CaBiO3 [R3, rhombohedral]; DSH; calculated band gap 4.03 eV
alpha-Ti [P63/mmc], +1.8% shear strain between [0001] and [11-20]; HSE03; calculated band gap 0.00 eV [observed: unstrained Ti (P63/mmc): band gap 0 eV (a metal, no gap)]
BaInAs [P3m1, trigonal]; DFT-LDA; calculated band gap 0.45 eV
Pb6S3SeTe2 [C2/m, monoclinic]; DFT-LDA; calculated band gap 0.37 eV
ScRhNiCd [F-43m, cubic]; HSEsol; calculated band gap 0.00 eV
Mg2Co3Ga [R-3m, rhombohedral], -2% isotropic strain within the (0001) plane; DFT (PBEsol); calculated band gap 0.00 eV
Nb4InB2P [P-6m2, hexagonal]; r2SCAN+D3(BJ)+SOC; calculated band gap 0.00 eV
Zr2PdN [R-3m, rhombohedral]; HSE06 hybrid DFT; calculated band gap 0.00 eV
CuBSe2 [C2/m]; HSE06 hybrid DFT; calculated band gap 0.00 eV
Bi2TeS3 [P1]; HISS+SOC; calculated band gap 0.69 eV
Sc4Pt4BiSb3 [P-43m, cubic]; BEEF-vdW; calculated band gap 0.23 eV
NaAg2ScCl6 [R3, rhombohedral]; r2SCAN+SOC; calculated band gap 3.02 eV
Mg2TaN3 [C2/c]; rev-vdW-DF2; calculated band gap 1.71 eV
alpha-SnS [Pnma, orthorhombic]; HSE06 hybrid DFT; calculated band gap 1.35 eV [observed: band gap 1.1 eV]
Sc2S [P63/mmc], on the lattice of Sc2Se; rMS-RPBEl; calculated band gap 0.00 eV
ScBi3S6 [R-3]; r2SCAN+SOC; calculated band gap 1.52 eV
SrCdZn2In [Imm2, orthorhombic]; HSE06 hybrid DFT; calculated band gap 0.00 eV
Sc2InN3 [P-3m1, trigonal], -2.4% isotropic strain within the (0001) plane; GW (G0W0@r2SCAN); calculated band gap 1.92 eV
MoSn2 [I4/mcm, tetragonal]; HSEsol+SOC; calculated band gap 0.00 eV
Hf3STe2Se3 [P1, triclinic]; M11-L; calculated band gap 0.74 eV
InAlAsP [P-4m2, tetragonal]; HSE06 hybrid DFT; calculated band gap 1.78 eV
cubic CsCdCl3, +1.5% isotropic strain within the (001) plane; HSE06@PBE; calculated band gap 2.91 eV [observed: unstrained CsCdCl3 (P63/mmc): optical gap 4.75 eV (optical absorption)]
CaMg2Bi2 [P-3m1], +1.5% biaxial strain in the (0001) plane; PBEsol+D3; calculated band gap 0.35 eV
TaRu2Co [P4/mmm, tetragonal]; DFT-LDA; calculated band gap 0.00 eV